First-principles data

Crystal, Space group, System, Method, Remark, Result, measured
PbHfCO, P3m1, 3 GPa, rev-vdW-DF2, -, lattice constant a 3.590 Å; lattice constant c 6.425 Å; density 9.582 g/cm³; mean distance to the nearest neighbour 2.149 Å; shortest distance from O to its first shell of neighbours 1.982 Å; longest distance from O to its first shell of neighbours 1.982 Å, -
antiferrodistortive europium titanate, -, -, DFT (LDA), -, lattice constant a 5.368 Å; lattice constant c 7.779 Å; density 7.342 g/cm³; mean distance to the nearest neighbour 2.044 Å; shortest distance from O to its first shell of neighbours 1.938 Å; longest distance from O to its first shell of neighbours 1.945 Å, "a = 5.519, c = 7.816 Å (tetragonal perovskite, 100 K, high-resolution powder x-ray diffraction); EuTiO3 (perovskite type, Pm-3m): density 6.952 g/cm³ (X-ray cell volume)"
Cd7ZnS4Te4, R3m, under uniaxial strain of +2% in the [0001] direction, DFT-PBEsol, -, lattice constant a 4.280 Å; lattice constant c 86.96 Å; density 5.384 g/cm³; mean distance to the nearest neighbour 2.599 Å; shortest distance from Zn to its first shell of neighbours 2.326 Å; longest distance from Zn to its first shell of neighbours 2.540 Å, -
Mo2SSeTe2, P3m1, under biaxial strain of -0.75% in the (0001) plane, PBE+D3(BJ), -, lattice constant a 3.317 Å; lattice constant c 13.05 Å; density 7.453 g/cm³; mean distance to the nearest neighbour 2.577 Å; shortest distance from Se to its first shell of neighbours 2.544 Å; longest distance from Se to its first shell of neighbours 2.544 Å, -
ordered Hf0.25Ti0.75Si, Pm, under biaxial strain of -2% in the (001) plane, DFT-PBEsol, -, lattice constant a 4.934 Å; lattice constant b 3.581 Å; lattice constant c 6.685 Å; density 6.109 g/cm³; mean distance to the nearest neighbour 2.461 Å; shortest distance from Ti to its first shell of neighbours 2.518 Å, -
ordered SnS0.2Te0.8, I4/mmm, under uniaxial strain of +0.75% in the [001] direction, DFT-PBE, -, lattice constant a 4.464 Å; lattice constant c 31.73 Å; density 5.967 g/cm³; mean distance to the nearest neighbour 3.075 Å; shortest distance from Te to its first shell of neighbours 3.155 Å; longest distance from Te to its first shell of neighbours 3.394 Å, -
WGeSi, I4mm, under biaxial strain of +3% in the (001) plane, DFT-PBEsol, -, lattice constant a 3.355 Å; lattice constant c 7.923 Å; density 10.60 g/cm³; mean distance to the nearest neighbour 2.609 Å; shortest distance from Ge to its first shell of neighbours 2.595 Å; longest distance from Ge to its first shell of neighbours 2.738 Å, -
CaZnO2, P3m1, -, DFT-PBEsol, -, lattice constant a 3.225 Å; lattice constant c 15.33 Å; density 4.958 g/cm³; mean distance to the nearest neighbour 2.238 Å; shortest distance from O to its first shell of neighbours 2.196 Å; longest distance from O to its first shell of neighbours 2.340 Å, -
HfMo2N3, C2/m, under biaxial strain of +1.6% in the (010) plane, DFT-PBEsol, -, lattice constant a 12.69 Å; lattice constant b 2.884 Å; lattice constant c 7.684 Å; density 10.78 g/cm³; mean distance to the nearest neighbour 2.191 Å; shortest distance from Mo to its first shell of neighbours 2.174 Å, -
PdSe (palladium(II) selenide), P6_3/mmc, under uniaxial strain of +1% in the [0001] direction, DFT-r2SCAN, -, lattice constant a 3.818 Å; lattice constant c 5.849 Å; density 8.336 g/cm³; mean distance to the nearest neighbour 2.645 Å; shortest distance from Pd to its first shell of neighbours 2.645 Å; longest distance from Pd to its first shell of neighbours 2.925 Å, unstrained PdSe (P42/m): density 7.8 g/cm³
Sn5S4Se6, P-3m1, -, rev-vdW-DF2, -, lattice constant a 3.794 Å; lattice constant c 30.00 Å; density 5.308 g/cm³; mean distance to the nearest neighbour 2.680 Å, -
TiTa2Si6, C222, -, DFT-PBE, -, lattice constant a 4.770 Å; lattice constant b 8.292 Å; lattice constant c 6.597 Å; density 7.360 g/cm³; mean distance to the nearest neighbour 2.572 Å; shortest distance from Si to its first shell of neighbours 2.554 Å, -
VSnS2Se2, P-6m2, 6 GPa, PBE+D3(BJ), -, lattice constant a 3.386 Å; lattice constant c 11.16 Å; density 5.870 g/cm³; mean distance to the nearest neighbour 2.516 Å; mean distance from the V site to its 6 nearest neighbours 2.479 Å, -
Mo3S5Te, -, nanosheet, DFT-PBEsol, -, lattice constant a 5.521 Å; mean distance to the nearest neighbour 2.425 Å; height between the outermost atoms 3.499 Å; shortest distance from Te to its first shell of neighbours 2.698 Å; longest distance from Te to its first shell of neighbours 2.698 Å, -
CdGeSb2Se5, P3m1, -1% biaxial strain in the (0001) plane, rev-vdW-DF2, -, lattice constant a 4.020 Å; lattice constant c 16.11 Å; density 6.067 g/cm³; mean distance to the nearest neighbour 2.810 Å; shortest distance from Cd to its first shell of neighbours 2.825 Å; longest distance from Cd to its first shell of neighbours 2.840 Å, -
Hf8Si7Ge, C2/m, -, DFT-PBEsol, doubtful, lattice constant a 9.412 Å, -